First-principles data

Er7Os4Ag3 in P4/mmm, No. 123 by r2SCAN -> bulk modulus 99 GPa
Ba2Sr2In2N in I4_1/amd, No. 141 by r2SCAN+rVV10 -> density 5.22 g/cm³, energy above competing phases 28 meV/atom, cohesive energy 3.25 eV/atom, states at Fermi level 0.62 per eV per atom
sodium indate in R-3m, No. 166 by r2SCAN+rVV10 -> shear modulus 66 GPa, Young's modulus 165 GPa
Ta5Ni13Pd2 (001) in I4/m, No. 87 by RPBE -> adsorption energy of O by RPBE -1.49 eV
YTa3C4 in R-3m, No. 166 by PBEsol -> bulk modulus 279 GPa
YBi2CuO4Br2 in I-4m2, No. 119 by HSE06 -> calculated least direct gap 1.97 eV, calculated band gap with spin-orbit coupling 1.63 eV, density 7.14 g/cm³, energy above competing phases 6 meV/atom
Mg25Al2O28 in R-3m, No. 166 by a hybrid's calculation of manganese's light (HSE06 ΔSCF on r2SCAN+U's structure, scaled to measurement) -> energy of Mn²⁺'s emission 1.76 eV
lanthanum fluoride selenide (10-10) in P6_3/mmc, No. 194 by r2SCAN -> ionization energy 5.24 eV
Ba2AuI3 in P2_1/m, No. 11 by r2SCAN+rVV10 -> net magnetic moment 0.00 μB/atom
Zr3Re10N20 in Pnnm, No. 58, point defect V(N)[0] by r2SCAN -> change of the net moment by a vacancy 0.00 μB
HgIF (001) in P2_1/m, No. 11 by HSE06, as a correction to r2SCAN+rVV10 (remark: about 1.1 eV more on a face of like energy) -> ionisation energy by HSE06 6.54 eV, electron affinity by HSE06 at the most stable face 4.79 eV
Al18AsN17 in I-42d by HSE06 -> calculated band gap with spin-orbit coupling 3.18 eV